First-principles data

According to optB88-vdW, KNbO3 (space group Amm2, orthorhombic) (-1.6% biaxial strain parallel to (010)) has an E(ε) − E(0) of 7.052 meV atom⁻¹ and a mean in-plane stress σ∥ (positive = tensile) of -5.406 GPa. According to rVV10, 2H-WSe2 (space group P63/mmc) (+4.5% shear strain between [11-20] and [0001]) has a lowest optical phonon frequency at Γ (imaginary shown as negative) of 17.29 cm-1, a κl,avg (300 K) of 29.35 W/m·K, a lattice thermal conductivity perpendicular to the c axis at room temperature of 43.06 W/m·K and a mean κ_lat of the monoisotopic crystal at room temperature of 31.35 W/m·K. As measured, unstrained WSe2 (P63/mmc) has a thermal conductivity of 40 W/(m K) (in the basal plane, 295 K, time-domain thermoreflectance). According to DFT (PBEsol), ordered In0.75Ga0.25P0.75Sb0.25 (space group Pmm2, orthorhombic) has a lowest optical phonon frequency at Γ (imaginary shown as negative) of 40.62 cm-1. According to r2SCAN meta-GGA, BPt (space group Cmcm, orthorhombic) (remark: without LO-TO splitting) has a highest Γ-point phonon frequency of 725 cm-1.